Simulation summary

compound, space group, experiment, theory, vibrationally corrected r²SCAN volume at room temperature [Å3/atom]
Ru2Y5O12, C2/m, -, "r2SCAN, at 300 K with vibrations", 13.21
VCaO2, R-3m, -, "r2SCAN, at 300 K with vibrations", 11.61
Re8WC, Pmn21, -, "r2SCAN, at 300 K with vibrations", 13.97
GaNiTa, F-43m, -, "r2SCAN, at 300 K with vibrations", 15.54
Ti4ZrC5, R-3m, -, "r2SCAN, at 300 K with vibrations", 10.84
GaBeBO4, I-4, -, "r2SCAN, at 300 K with vibrations", 8.71
AlB2-type VB2, P6/mmm, "volume = 7.93 Å³/atom (295 K, diffraction)", "r2SCAN, at 300 K with vibrations", 7.85
CoAs, Pnma, volume = 13.52 Å³/atom (diffraction), "r2SCAN, at 300 K with vibrations", 13.37
rhombohedral MoLu6O12, -, -, "r2SCAN, at 300 K with vibrations", 12.88
L12 Ni3Cr, -, -, "r2SCAN, at 300 K with vibrations", 11.11
Mn7Ni4Al5, P-43m, -, "r2SCAN, at 300 K with vibrations", 13.10
NaLi11P4, Pm-3m, -, "r2SCAN+rVV10, at 300 K with vibrations", 14.08